According to PBEsol, Au5Ba2As3 in P-4m2 has a mean atomic volume of 24 A^3/atom.
At the HSE06 level, AlZnRhIr in P-43m shows a mean atomic volume of 13 A^3/atom.
According to MEAM (force field), CoV in P63/mmc has a mean atomic volume of 12 A^3/atom.
Experiment gives Pt (Fm-3m) a volume of 15.09 Å³/atom (diffraction). At the r2SCAN level, fcc Pt shows a mean atomic volume of 15 A^3/atom.
At the HSE06 level, PdSnS in P213 shows a mean atomic volume of 19 A^3/atom.
At the r2SCAN level, Al2Cu2Pd2TiZr in P-4m2 shows a mean atomic volume of 15 A^3/atom.
According to PET-OMat-S+D3(BJ) (machine-learned potential), Au2BrI in P42cm has a mean atomic volume of 29 A^3/atom.
At the PET-MAD-S 1.6 (machine-learned potential) level, Ti2CSb in P63/mmc shows a mean atomic volume of 15 A^3/atom.
At the r2SCAN level, Ni2Pt3Co3 in Immm shows a mean atomic volume of 13 A^3/atom.
At the r2SCAN+D3(BJ) level, Ta2Hf3S6Se4 in Cm shows a mean atomic volume of 22 A^3/atom.
At the PBEsol level, Pd2Pu in Fd-3m shows a mean atomic volume of 18 A^3/atom.
According to r2SCAN, Au4Ag3Al in P4/mmm has a mean atomic volume of 17 A^3/atom.
According to SevenNet-l3i5+D3(BJ) (machine-learned potential), Zn5CdTe6 in Cm has a mean atomic volume of 29 A^3/atom.
At the PBEsol level, Ca6SeS5 in C2/m shows a mean atomic volume of 23 A^3/atom.
According to HSE06, ZnAlNO in Pca21 has a mean atomic volume of 11 A^3/atom.
According to r2SCAN+rVV10, VMoNi14 in Imm2 has a mean atomic volume of 11 A^3/atom.
At the HSE06 level, SnAl2Co8Mn4Si in C2/m (remark: doubtful) shows a mean atomic volume of 13 A^3/atom.
At the N12 level, CaSrSi2N2 in P21/m shows a mean atomic volume of 16 A^3/atom.
At the r2SCAN level, InZnPd2 in Fm-3m shows a mean atomic volume of 16 A^3/atom.
As measured, NiSi (Pnma) has a volume of 12.10 Å³/atom (diffraction). At the PET-OMat-S (machine-learned potential) level, NiSi in P4/mmm shows a mean atomic volume of 11 A^3/atom.
At the SevenNet-l3i5 (machine-learned potential) level, NbW2Cu2Al4 in C2/m shows a mean atomic volume of 15 A^3/atom.
According to PBEsol, TiCu3 in Pmmn has a mean atomic volume of 12 A^3/atom.
According to PBEsol, LiSbS in P21/m has a mean atomic volume of 23 A^3/atom.
At the EAM (force field) level, AgCu3 in Imma shows a mean atomic volume of 13 A^3/atom.
According to r2SCAN, Ti2WAl9 in Fmmm has a mean atomic volume of 15 A^3/atom.
At the SevenNet-0 (machine-learned potential) level, Ti3Sn5O16 in C2 shows a mean atomic volume of 12 A^3/atom.
At the PBEsol level, MgCdHg2Te4 in P4mm shows a mean atomic volume of 27 A^3/atom.
According to r2SCAN, Ga3InP2Sb2 in C2 has a mean atomic volume of 26 A^3/atom.
According to r2SCAN, AlAgS2O8 in C2/m has a mean atomic volume of 12 A^3/atom.
At the r2SCAN level, Cd2Cu4Si2Te7Se in P1 shows a mean atomic volume of 28 A^3/atom.
According to MACE-MPA-0 (machine-learned potential), HgZnPd2La in F222 has a mean atomic volume of 21 A^3/atom.
According to MACE-MPA-0 (machine-learned potential), LuScTa2O8 in C2 has a mean atomic volume of 12 A^3/atom.